Simulation summary

## zinc-blende InSb (space group F-43m)
DFT (PBE) results
shear modulus (Hill average): 19.47 GPa
Young's modulus (Hill average): 49.63 GPa
elastic constant C11: 54.24 GPa
elastic constant C12: 27.83 GPa
elastic constant C44: 25.26 GPa
Poisson's ratio (Hill average): 0.274
experiment: shear modulus = 23 GPa (isotropic average), Young's modulus = 61.9 GPa (zincblende, isotropic polycrystal average), C11 = 67.2 GPa (zincblende, 298 K), C12 = 36.7 GPa (ZnS type, single crystal, adiabatic), C44 = 30.71 GPa (single crystal, 300 K), Poisson's ratio = 0.298 (isotropic average of measured elastic constants)

## Mg$_2$CdZnO$_4$ (magnesium cadmium zinc oxide) (space group P4mm)
SevenNet-l3i5 (machine-learned potential) results
shear modulus (Hill average): 46.73 GPa
Young's modulus (Hill average): 125.1 GPa
elastic constant C11: 256.3 GPa
elastic constant C12: 90.40 GPa
elastic constant C13: 116.5 GPa
elastic constant C33: 116.4 GPa

## normal spinel Mg$_2$TiO$_4$, on the lattice of Fe2TiO4
PET-OMat-S (machine-learned potential) results
shear modulus (Hill average): 61.92 GPa
Young's modulus (Hill average): 157.5 GPa
elastic constant C11: 172.1 GPa
elastic constant C12: 86.28 GPa
elastic constant C44: 79.21 GPa
Poisson's ratio (Hill average): 0.272

## Ge$_3$C (space group C2/m)
PET-MAD-S 1.6 (machine-learned potential) results
shear modulus (Hill average): 22.97 GPa
Young's modulus (Hill average): 61.91 GPa

## InGaAs$_2$ (indium gallium arsenide) (space group P3m1)
PET-OMAD-S (machine-learned potential) results
shear modulus (Hill average): 29.34 GPa
Young's modulus (Hill average): 75.39 GPa
elastic constant C11: 98.51 GPa
elastic constant C12: 43.28 GPa
elastic constant C13: 30.38 GPa
elastic constant C33: 120.9 GPa

## InGaB$_2$N$_4$ (space group P-42m)
SevenNet-l3i5+D3(BJ) (machine-learned potential) results
shear modulus (Hill average): 111.8 GPa
Young's modulus (Hill average): 285.0 GPa
elastic constant C11: 296.5 GPa
elastic constant C12: 149.8 GPa
elastic constant C13: 158.2 GPa
elastic constant C33: 390.1 GPa

## Co3Ni4Sn4 (space group P3m1)
MACE-MPA-0 (machine-learned potential) results
shear modulus (Hill average): 35.37 GPa
Young's modulus (Hill average): 98.06 GPa
elastic constant C11: 217.2 GPa
elastic constant C12: 127.6 GPa
elastic constant C13: 91.40 GPa
elastic constant C33: 237.9 GPa

## In4BP4As (space group Imm2)
DFT-LDA results
shear modulus (Hill average): 30.67 GPa
Young's modulus (Hill average): 81.27 GPa
Poisson's ratio (Hill average): 0.325
Vickers hardness (empirical estimate): 4.632 GPa
longitudinal speed of sound in a polycrystal: 4.868 km/s
transverse speed of sound in a polycrystal: 2.480 km/s

## BiIn3O6 (space group R3)
MACE-MPA-0 (machine-learned potential) results
shear modulus (Hill average): 50.46 GPa
Young's modulus (Hill average): 134.3 GPa
elastic constant C11: 224.8 GPa
elastic constant C12: 124.0 GPa
elastic constant C13: 90.98 GPa
elastic constant C33: 158.7 GPa

## CdZn$_2$STe$_2$ (space group Cm)
MACE-MPA-0 (machine-learned potential) results
shear modulus (Hill average): 19.53 GPa
Young's modulus (Hill average): 51.14 GPa
Poisson's ratio (Hill average): 0.309
longitudinal speed of sound in a polycrystal: 3.692 km/s
transverse speed of sound in a polycrystal: 1.939 km/s
elastic Debye temperature: 212.0 K

## GaAlAsSb (space group C2/m)
PET-OMAD-S (machine-learned potential) results
shear modulus (Hill average): 31.35 GPa
Young's modulus (Hill average): 81.67 GPa
Poisson's ratio (Hill average): 0.302
longitudinal speed of sound in a polycrystal: 4.289 km/s
transverse speed of sound in a polycrystal: 2.283 km/s
elastic Debye temperature: 278.6 K

## SrPbO$_2$ (strontium lead oxide) (space group P4/mmm)
DFT (PBEsol) results
shear modulus (Hill average): 49.07 GPa
Young's modulus (Hill average): 126.1 GPa
elastic constant C11: 160.5 GPa
elastic constant C12: 75.57 GPa
elastic constant C13: 55.01 GPa
elastic constant C33: 189.1 GPa

## KNa$_4$AuSb$_2$ (potassium sodium gold antimonide) (space group R-3m)
SevenNet-0+D3(BJ) (machine-learned potential) results
shear modulus (Hill average): 5.84 GPa
Young's modulus (Hill average): 16.14 GPa
elastic constant C11: 42.18 GPa
elastic constant C12: 21.91 GPa
elastic constant C13: 14.61 GPa
elastic constant C33: 26.33 GPa

## Na2TaNbO6 (space group R-3)
SevenNet-l3i5 (machine-learned potential) results
remark: doubtful: the cell is unstable against strain in DFT
shear modulus (Hill average): 54.36 GPa
Young's modulus (Hill average): 143.0 GPa
elastic constant C11: 235.6 GPa
elastic constant C12: 69.10 GPa
elastic constant C13: 82.54 GPa
elastic constant C33: 222.9 GPa

## ScInN$_2$ (scandium indium nitride) (space group C2/m)
PET-MAD-S 1.6 (machine-learned potential) results
shear modulus (Hill average): 120.4 GPa
Young's modulus (Hill average): 299.3 GPa

## intermetallic NiCuAl (space group I4mm)
PET-OMat-S (machine-learned potential) results
shear modulus (Hill average): 39.76 GPa
Young's modulus (Hill average): 109.5 GPa
elastic constant C11: 159.6 GPa
elastic constant C12: 154.5 GPa
elastic constant C13: 132.3 GPa
elastic constant C33: 182.6 GPa

## VW$_4$C$_5$ (vanadium tungsten carbide) (space group P-6m2)
MACE-MPA-0 (machine-learned potential) results
shear modulus (Hill average): 236.4 GPa
Young's modulus (Hill average): 605.6 GPa
elastic constant C11: 777.3 GPa
elastic constant C12: 290.4 GPa
elastic constant C13: 278.9 GPa
elastic constant C33: 899.6 GPa

## CdGa$_2$O$_4$ (cadmium gallium oxide) (space group Cc)
SevenNet-l3i5 (machine-learned potential) results
shear modulus (Hill average): 21.41 GPa
Young's modulus (Hill average): 57.84 GPa
Poisson's ratio (Hill average): 0.351
longitudinal speed of sound in a polycrystal: 4.167 km/s
transverse speed of sound in a polycrystal: 1.998 km/s
elastic Debye temperature: 277.7 K

## Ti$_2$Fe$_4$GeC (space group R-3m)
PET-OMat-S (machine-learned potential) results
shear modulus (Hill average): 65.65 GPa
Young's modulus (Hill average): 178.8 GPa
elastic constant C11: 287.4 GPa
elastic constant C12: 153.3 GPa
elastic constant C13: 179.6 GPa
elastic constant C33: 360.2 GPa

## fcc Cu
DFT-LDA results
remark: doubtful
shear modulus (Hill average): 65.20 GPa
Young's modulus (Hill average): 176.4 GPa
elastic constant C11: 243.9 GPa
elastic constant C12: 176.8 GPa
elastic constant C44: 101.5 GPa
Poisson's ratio (Hill average): 0.352
experiment: shear modulus = 44 GPa (approximate value), Young's modulus = 124 GPa (bulk), C11 = 168 GPa (single crystal, 300 K), C12 = 122.1 GPa (single crystal, 298 K), C44 = 75 GPa (from elastic measurements), Poisson's ratio = 0.35 (298 K)

## LuSc$_2$N$_3$ (lutetium scandium nitride) (space group P-3m1)
PET-OMat-S (machine-learned potential) results
shear modulus (Hill average): 142.9 GPa
Young's modulus (Hill average): 341.1 GPa
elastic constant C11: 376.7 GPa
elastic constant C12: 94.24 GPa
elastic constant C13: 85.45 GPa
elastic constant C33: 386.4 GPa

## InGaSe3 (space group P63/mmc)
PET-OMAD-S (machine-learned potential) results
shear modulus (Hill average): 16.12 GPa
Young's modulus (Hill average): 44.46 GPa
elastic constant C11: 81.64 GPa
elastic constant C12: 68.67 GPa
elastic constant C13: 38.51 GPa
elastic constant C33: 97.69 GPa

## Nb$_2$ZrTiO$_8$ (niobium zirconium titanium oxide) (space group P-42m)
SevenNet-l3i5+D3(BJ) (machine-learned potential) results
remark: doubtful: the cell is unstable against strain in DFT
shear modulus (Hill average): 34.82 GPa
Young's modulus (Hill average): 98.48 GPa
elastic constant C11: 315.7 GPa
elastic constant C12: 192.6 GPa
elastic constant C13: 132.7 GPa
elastic constant C33: 225.6 GPa

## InBNAs (space group R3m), on the lattice of InBNP
PET-OMat-S (machine-learned potential) results
shear modulus (Hill average): 60.45 GPa
Young's modulus (Hill average): 160.6 GPa
elastic constant C11: 262.3 GPa
elastic constant C12: 96.20 GPa
elastic constant C13: 84.22 GPa
elastic constant C33: 360.2 GPa